DFT results

formula	space group	method	result	measured
rutile MgF2	P42/mnm	diffusion Monte Carlo on cohesion (with LDA's fixed nodes, against r2SCAN)	correction by diffusion Monte Carlo to the cohesive energy -0.04 eV per atom	-
Te	P3121	DFT-r2SCAN	volume 36.4 Å³/atom	volume 33.99 Å³/atom (diffraction)